HSE gives TlBr (thallium bromide) (P4₂/nmc, tetragonal) a computed smallest valence-to-conduction band separation at the same k-point of 2.81 eV. In experiments on TlBr (Pm-3m), the smallest direct gap is 3.02 eV.

r²SCAN gives Ru₄WLaGe₃ (I4mm, tetragonal) a cell volume per atom of 16.8 Å3/atom.

r2SCAN+U gives monoclinic iron phosphate (P2₁/c, monoclinic) a cell volume per atom of 13.8 Å3/atom. Measurements on FePO4 (P21/c) find a volume of 13.69 Å³/atom (295 K, diffraction).

r2SCAN+U predicts that LiCrTiO₄ (lithium chromium titanate) (Imma, orthorhombic) (element: Li) has an average lithium binding energy Eb of 4.76 eV/atom, a V_avg for 100% Li extraction of 4.76 V, a (V_filled − V_empty)/V_empty for Li insertion of 2.7 %, a ΔE vs. competing phases (all Li extracted) of 219 meV per atom and a mean Li extraction potential from full to zero Li content of 4.76 V.

PBE0 gives CoRbO₂ (P4/nmm, tetragonal) an Eg (PBE0) of 4.08 eV.

r2SCAN+rVV10 gives Tl₄RbCl₅ (Pmn2₁, orthorhombic) a density of 5.65 g/cm³, an energy relative to the most stable decomposition products of 42 meV per atom and an E_coh per atom of 3.07 eV/atom.

r2SCAN+U gives FeOF (iron oxyfluoride) (P31m, trigonal) a ΔEf of -2.07 eV/atom.

r2SCAN+rVV10 gives CsRbNaP (F-43m) a density of 3.61 g/cm³, an energy relative to the most stable decomposition products of 72 meV per atom and an E_coh per atom of 1.88 eV/atom.

GGA-PBE predicts that Mn3CoNi3Sn (Pmm2) has a computed Eg of 0.00 eV.

r2SCAN+rVV10 gives LiGeBr₃ (R3c, rhombohedral) a density of 3.84 g/cm³, an energy relative to the most stable decomposition products of 17 meV per atom and an E_coh per atom of 3.04 eV/atom.

r2SCAN+U predicts that Fe₄YSr₃O₁₂ (Amm2, orthorhombic) has a net magnetic moment μ of 0.36 μB per atom.

HSE predicts that ThSbN (I41/amd) has a computed Eg of 0.00 eV.

HSE gives Bi2(PO4)Cl3 (P21/m) a computed smallest valence-to-conduction band separation at the same k-point of 3.85 eV.

r2SCAN+U+rVV10 predicts that MnBr₂ (manganese(II) bromide) (R-3m, rhombohedral) has a cell volume per atom of 26.9 Å3/atom.

r²SCAN gives Al₂Co₄MnTa (R-3m, rhombohedral) a maximum local magnetic moment of 3.27 μB, a μ0M of 0.71 T, an unsigned degree of spin polarisation at EF of 100 % and an energy advantage of parallel spin alignment over the best alternative arrangement of 8.4 meV per magnetic atom.

r²SCAN predicts that PdNaK (P6₃/mmc, hexagonal) has a ΔEf of 0.10 eV/atom.

r2SCAN+rVV10 predicts that PbGeF₄ (P4/nmm, tetragonal) has a net magnetic moment μ of 0.00 μB per atom.

r2SCAN+U+rVV10 predicts that VMnBr₆ (R-3, rhombohedral) has a net magnetic moment μ of 0.75 μB per atom.

r²SCAN gives PtAcSb (P2₁3, cubic) a net magnetic moment μ of 0.00 μB per atom.

r2SCAN with spin-orbit coupling, self-consistent gives Bi₂MnMgBa (P4/nmm, tetragonal) a self-consistent r2SCAN magnetocrystalline anisotropy constant K of 1.27 MJ/m³ and a self-consistent r2SCAN magnetic anisotropy energy per magnetic atom of 1.240 meV.

r2SCAN+D4 gives GeAs (germanium arsenide) (Cm, monoclinic) a cell volume per atom of 24.3 Å3/atom.

r²SCAN predicts that Mg₂SiO₄ (magnesium orthosilicate) (Imma, orthorhombic) has a cell volume per atom of 9.6 Å3/atom. Measurements on Mg2SiO4 (Pnma) find a volume of 10.37 Å³/atom (295 K, diffraction).

HSE06 with spin-orbit coupling gives Cu2SiTe3 (C2221) a computed Eg of 0.80 eV.

GGA-PBE gives NaFeCr2O8 (C2/m) a net magnetic moment μ of 0.00 μB per atom.

r2SCAN+rVV10 gives Be₃Eu₃AsP₂ (P-62m, hexagonal) a net magnetic moment μ of 2.53 μB per atom.

r2SCAN+rVV10 predicts that Ba3Sb2B2Se8 (C2/m) has a net magnetic moment μ of 0.00 μB per atom.

r²SCAN predicts that CrMoC (Pna2₁, orthorhombic) has a density of 7.77 g/cm³ and a DOS(EF) of 0.59 per eV per atom.

r2SCAN+rVV10 predicts that PdCl₃ (palladium trichloride) (C2/c, monoclinic) (gap: HSE06, wavelength: 589, thickness: 500) has a computed EP at the smallest direct gap of 0.46 eV.

PBEsol+DMFT at 600 K gives MgTi2O4 (R3m) (double counting: following, kelvin: 600) a proportion of states on the magnetic ions at the poorer edge of the DMFT band gap, defined as 0 if the gap is absent or set by a broad band of 0.0 %.

PBEsol+DMFT at 600 K predicts that MnRbS₂ (C2/c, monoclinic) (kelvin: 600) has a relative spectral weight of the magnetic ions at the poorer edge of that gap of 0.0 %.

r²SCAN predicts that fluorite osmium dioxide has a ΔEf of -0.89 eV/atom. In experiments on OsO2 (P42/mnm), the formation enthalpy is -295.8 kJ/mol (298.15 K, solid-electrolyte emf with DSC heat capacity).

r2SCAN+rVV10 predicts that KSbS₃ (Amm2, orthorhombic) has a density of 2.89 g/cm³, an energy relative to the most stable decomposition products of 234 meV per atom and an E_coh per atom of 3.05 eV/atom.